Computed values

compound  symmetry  theory  volume [A^3/atom]  experimental value
CaPdF5  C2/c  DFT-r2SCAN  15.4  -
AgMg2GaSe4  I-42m  r2SCAN+rVV10  25.2  -
vanadium dioxyfluoride (VO2F)  Cc  DFT-r2SCAN  12.2  -
Ca3CoMnO6  C2/c  r2SCAN+U  11.5  Ca3CoMnO6 (R-3c): volume = 11.58 Å³/atom (diffraction)
sodium zinc orthosilicate (Na2ZnSiO4)  Pc  DFT-r2SCAN  12.5  volume = 12.51 Å³/atom (diffraction)
AgZn2GaO4  I-42m  DFT-r2SCAN  12.6  -
molybdenum trichloride (MoCl3)  P-31c  r2SCAN+U+rVV10  24.3  MoCl3 (C2/c): volume = 22.32 Å³/atom (diffraction)
CeBS3  Pna21  DFT-r2SCAN  20.8  volume = 20.45 Å³/atom (298 K, diffraction)